Calculated properties

Task: estimate the r²SCAN result for Sr3Pd2Zn3 in Cmcm.
Answer: formation enthalpy -0.48 eV atom⁻¹

Q: What does r²SCAN give for MnSc2Se4 in C2/m?
A: The total magnetic moment per atom is 0.00 μ_B/atom.
In the lab, MnSc2Se4 (Fd-3m) shows a saturation moment per atom of 0.6786 μB (single crystal, in a saturating field, 0.5 K, pulsed-field magnetization to 23 T).